Simulation summary

Crystal; Space group; observed; Method; Result
RbCuO; #63; -; r2SCAN+rVV10; "pressure derivative of the average refractive index (dn/dP) 28.00 10⁻³ per GPa; maximum stress-optic coefficient 60.5 per TPa; maximum M2 (longitudinal acoustic mode) 201.85 10⁻¹⁵ s³/kg; maximum Brillouin figure of merit n⁷p²/(ρv) 1070.8 10⁻⁹ m² s/kg"
PtSbP; #29; -; r2SCAN; "ρ 10.06 g/cm^3; cohesive energy (E_coh) 4.45 eV per atom"
Mn3WO6; #146; ordered moment = 4.2 μB (Ni3TeO6-type, for Mn, 5 K, neutron powder diffraction); r2SCAN+U; "largest site-resolved magnetic moment 4.19 μ_B; magnetisation μ0M 0.51 T; energy advantage of parallel spin alignment over the best alternative arrangement -33 meV per magnetic atom"
Y3CuO6; #2; -; r2SCAN+rVV10; "ρ 5.56 g/cm^3; energy relative to competing phases 18 meV/atom; cohesive energy (E_coh) 6.55 eV per atom"